Calculated properties

With DFT-r2SCAN, we obtain for stannite copper manganese tin sulfide (I-42m) a largest atomic moment of 4.16 μB and a magnetisation of 0.00 T. In the lab, it shows an ordered moment of 4.28 μB (for Mn, at 2 K, by neutron diffraction, on a single crystal) and a saturation moment per atom of 0.5875 μB (in a saturating field, 1.4 K, vibrating-sample magnetometry). With DFT-r2SCAN, we obtain for Mo2CuO7 (C2/c) (remark: the magnetic order is undecided) a largest atomic moment of 0.67 μB, a magnetisation of 0.00 T and a lead of parallel spins over the best other order of 0.0 meV per magnetic atom. Calculations on SnFe2S4 (I4) with DFT-r2SCAN yield a largest atomic moment of 3.25 μB, a magnetisation of 0.00 T and a lead of parallel spins over the best other order of -581 meV per magnetic atom. With DFT-r2SCAN, we obtain for CrSbSe3 (Pnma) a largest atomic moment of 2.93 μB, a magnetisation of 0.29 T and a lead of parallel spins over the best other order of 1.8 meV per magnetic atom. In the lab, it shows a net moment of 0.6 μB/atom (at 1.8 K, by magnetometry, on a polycrystal). Calculations on D019 MoCo3 (P63/mmc) with DFT-r2SCAN yield a largest atomic moment of 1.27 μB, a magnetisation of 0.00 T, a size of the spin polarisation at Fermi level of 0.0 % and a lead of parallel spins over the best other order of -39 meV per magnetic atom. With DFT-r2SCAN, we obtain for Fe2IrTcO8 (Imm2) a largest atomic moment of 3.70 μB, a magnetisation of 0.00 T, a size of the spin polarisation at Fermi level of 74 % and a lead of parallel spins over the best other order of -93 meV per magnetic atom. Calculations on NiCoLiGe (F-43m) with DFT-r2SCAN yield a largest atomic moment of 1.22 μB, a magnetisation of 0.00 T, a size of the spin polarisation at Fermi level of 0.0 % and a lead of parallel spins over the best other order of -96 meV per magnetic atom. Calculations on monoclinic lanthanum cobalt manganite with DFT-PBE yield a largest atomic moment of 2.55 μB, a magnetisation of 0.59 T, a size of the spin polarisation at Fermi level of 100 % and a lead of parallel spins over the best other order of 3 meV per magnetic atom. Measurements on it find a saturation moment per atom of 0.568 μB (powder, 5 K, vibrating-sample magnetometry at 5 T).